Within r2SCAN+rVV10, holmium ferrite in No. 62 (remark: 4f moments left out) is found to have a spin moment of iron of 3.79 μ_B. Experiment gives it an ordered moment of 4.6 μB (for Fe, 43 K).
Within HSE06+D3, tellurium(IV) chloride in No. 15 is found to have a formation energy of -0.71 eV per atom. As measured, it has a formation enthalpy of -77.4 kcal/mol (298 K).
cesium hexaiodostannate(IV) double perovskite was studied in r2SCAN+rVV10 (remark: without LO-TO splitting), where its highest-frequency Γ mode without LO–TO splitting equals 162 cm⁻¹.
SbO2 in Pna21 was studied in r2SCAN0, where its mean atomic volume equals 12.7 Å^3/atom. Measurements on it find a volume of 12.90 Å³/atom (diffraction).
Within revPBE, xenotime thulium orthophosphate is found to have a mean atomic volume of 12.1 Å^3/atom. Experiment gives it a volume of 11.62 Å³/atom (diffraction).
triclinic CuWO4 in P-1 was studied in PBE+D3, where its theoretical min. direct gap equals 0.70 eV.
AlB2-type hafnium diboride was studied in r2SCAN0, where its mean atomic volume equals 9.8 Å^3/atom. In experiments on HfB2 (P6/mmm), the volume is 9.90 Å³/atom (diffraction).
Within r²SCAN, pyrochlore O7Sn2Ta2 is found to have a formation energy of -2.36 eV per atom.